Simulation summary

Calculations on cubic HfSi$_{31}$ in I$\bar{4}$3m with r2SCAN meta-GGA yield a mean atomic volume of 20.6 Å^3/atom. With r2SCAN meta-GGA, we obtain for monoclinic Zr$_{2}$ON$_{2}$ in C2/m a computed band gap E$_{g}$ of 2.15 eV. With r2SCAN+rVV10, we obtain for the (001) surface of tetragonal Ce$_{2}$SbTe in P4/mmm a surface energy γ of 0.67 J m-2. With r2SCAN+rVV10, we obtain for the (100) surface of orthorhombic OsB$_{2}$ a surface energy γ of 2.91 J m-2. Calculations on the (001) surface of Y2Ir2Ga in Immm with r2SCAN meta-GGA yield a surface energy γ of 1.26 J m-2. Calculations on YGa15N16 in P3m1 (no spin) with r2SCANh yield a heat of formation of -0.69 eV per atom. With r2SCAN meta-GGA, we obtain for tetragonal ScAu$_{4}$ in I4/m a shear elastic modulus of 44 GPa and a Young's modulus of elasticity of 119 GPa. With r2SCAN meta-GGA, we obtain for monoclinic BiPO$_{4}$ in P2$_{1}$/m a ρ$_{calc}$ of 6.19 g/cm^3, a ΔE vs. competing phases of -90 meV/atom and an E$_{coh}$ of 4.93 eV per atom. In experiments on it, the density is 6.323 g/cm³. With r2SCAN+rVV10, we obtain for trigonal BaAlSiH in P3m1 a total magnetic moment per atom of 0.00 μB per atom. Calculations on LiRhGa2 in Fm-3m with r2SCAN+rVV10 yield a heat of formation of -0.57 eV per atom. Calculations on tetragonal CaCo$_{2}$Si$_{2}$ in I4/mmm with r2SCAN+rVV10 yield a total magnetic moment per atom of 0.00 μB per atom. With r2SCAN meta-GGA, we obtain for cubic YCu$_{26}$ in Fm$\bar{3}$m a total magnetic moment per atom of 0.00 μB per atom. With r2SCAN meta-GGA, we obtain for the (110) surface of cubic Zn$_{16}$S$_{15}$Br in I$\bar{4}$3m a surface energy γ of 0.48 J m-2. With r2SCAN+rVV10, we obtain for the (10$\bar{1}$3) surface of hP12-WB$_{2}$ in P6$_{3}$/mmc a surface energy γ of 2.84 J m-2. Calculations on AlB2-type NbB$_{2}$ in P6/mmm with r2SCAN+rVV10 yield a ρ$_{calc}$ of 6.88 g/cm^3, a ΔE vs. competing phases of -72 meV/atom, an E$_{coh}$ of 7.20 eV per atom and a D(E$_{F}$) of 0.33 per eV per atom. When it is measured, the density is 6.9 g/cm³ and the cohesive energy is 480.3 kcal/mol, or 6.943 eV per atom (derived from the formation enthalpy). With r2SCAN+rVV10, we obtain for the (110) surface of tetragonal La$_{2}$SnTe in P4/mmm a workfunction of 3.54 eV. Calculations on the (0001) surface of trigonal BaGaSiH in P3m1 with r2SCAN+rVV10 (remark: may be polar) yield a surface energy γ of 0.91 J m-2. Calculations on Fe in an interstitial position ($\mathrm{Fe_{i}}$) in zinc-blende InP in F$\bar{4}$3m with the study of a defect (r2SCAN, against HSE06's band edges) yield a defect formation energy E$_{f}$ (E$_{F}$ at midgap, most favorable chemical potentials) of 2.69 eV. Calculations on trigonal SrAlSiH in P3m1 with r2SCAN+rVV10 yield a ρ$_{calc}$ of 3.15 g/cm^3, a ΔE vs. competing phases of -57 meV/atom and an E$_{coh}$ of 3.75 eV per atom. With r2SCAN+rVV10, we obtain for the (001) surface of tetragonal SrIr$_{2}$Si$_{2}$ in I4/mmm a surface energy γ of 1.37 J m-2. Calculations on wurtzite GaN in P63mc with r2SCANh yield a computed band gap E$_{g}$ of 3.13 eV. Experimentally, it has a band gap of 3.4 eV (bulk). With r2SCAN+rVV10, we obtain for the (100) surface of Ti3PbB in Pm-3m a surface energy γ of 1.95 J m-2. Calculations on cubic ZrCu$_{2}$Zn in Fm$\bar{3}$m with r2SCAN+rVV10 yield a mean atomic volume of 14.4 Å^3/atom. In the lab, ZrCu2Zn (Fm-3m) shows a volume of 14.75 Å³/atom (diffraction). Calculations on rhombohedral Sr$_{2}$CuO$_{2}$Cl in R$\bar{3}$m with HSE06 hybrid DFT yield a computed E$_{g}$ (direct) of 4.28 eV. Calculations on Mo on Ga's site in beta-Ga2O3 in C2/m with the study of a defect in HSE06 (on r2SCAN's structures) yield a depth of the deepest CTL from the closest band edge (HSE06 hybrid functional) of 1.72 eV. With r2SCAN meta-GGA, we obtain for Ga27As26P in F-43m a total magnetic moment per atom of 0.00 μB per atom. Calculations on the neutral O vacancy ($\mathrm{V_{O}}$) in wolframite-type ScTaO$_{4}$ with r2SCAN meta-GGA yield a vacancy-induced change in total magnetic moment of 0.00 μB. With r2SCAN meta-GGA, we obtain for cubic Ga$_{27}$As$_{26}$N in F$\bar{4}$3m a ρ$_{calc}$ of 5.32 g/cm^3, a ΔE vs. competing phases of 34 meV/atom and an E$_{coh}$ of 3.32 eV per atom. With r2SCAN+rVV10, we obtain for CeRhSi2 in Cmcm a mean atomic volume of 18.2 Å^3/atom. With r2SCAN meta-GGA, we obtain for the (310) surface of cubic RuSi$_{31}$ in I$\bar{4}$3m (remark: may be polar) a surface energy γ of 1.57 J m-2. With r2SCAN meta-GGA, we obtain for the (111) surface of tetragonal YMg$_{2}$Ga$_{2}$ in P4/mmm a surface energy γ of 0.92 J m-2. Calculations on the (111) surface of Au2HfAl in Fm-3m with r2SCAN+rVV10 yield a surface energy γ of 1.45 J m-2.